Computed values

TiVN₂ in No. 141, spin polarization neglected / r²SCAN / heat of formation: -1.54 eV atom⁻¹
Re₃Se₄Cl in No. 2 / r2SCAN+rVV10 / density: 8.49 g/cc / formation energy with respect to competing phases: -35 meV atom⁻¹ / cohesive energy E_c: 5.09 eV atom⁻¹
Mn₂FeCl₆ in No. 136, transition: Néel / r2SCAN+U+rVV10 fit to orders, Monte Carlo / Néel temperature from energy mapping: 106 K
trirutile lithium hexafluorogermanate / r2SCAN+rVV10 / density: 3.73 g/cc / formation energy with respect to competing phases: -78 meV atom⁻¹ / cohesive energy E_c: 4.41 eV atom⁻¹
CdZnCl₄ in No. 74 / r2SCAN+rVV10 / net magnetization: 0.00 μ_B/atom
Rb₃LiFeMoO₈ in No. 156 / r2SCAN+U / density: 3.73 g/cc / formation energy with respect to competing phases: 91 meV atom⁻¹
CsBa2Nb3O10 in P4/mmm / HSE06 / volume: 15.6 Å³ per atom; vs measured: volume = 15.40 Å³/atom (diffraction)
cesium chromium trichloride in No. 221 / r2SCAN+rVV10 / density: 3.86 g/cc / formation energy with respect to competing phases: -11 meV atom⁻¹ / cohesive energy E_c: 3.58 eV atom⁻¹ / Fermi-level density of states: 0.18 per eV per atom
Chevrel phase CaMo₆S₈ / r²SCAN / net magnetization: 0.00 μ_B/atom
Cr4FeGaSi2 in I4/mcm / PBEsol / theoretical E_gap: 0.00 eV
CsAgH₂ in No. 15 / r²SCAN / volume: 22.4 Å³ per atom
K₄Ni₃F₁₂ in No. 141 / r2SCAN+U / heat of formation: -2.54 eV atom⁻¹
MoTeS in No. 62 / r2SCAN+D4 / volume: 21.8 Å³ per atom
CuCl in P-3 / HSE06 / theoretical direct band gap: 3.15 eV; vs measured: CuCl (F-43m): band gap = 3.4 eV
Eu2RuRh4B4 in Fmmm / r²SCAN / heat of formation: -0.65 eV atom⁻¹
quaternary Heusler MnCoNiGa / r²SCAN / density: 8.51 g/cc / formation energy with respect to competing phases: -63 meV atom⁻¹ / cohesive energy E_c: 4.23 eV atom⁻¹ / Fermi-level density of states: 0.24 per eV per atom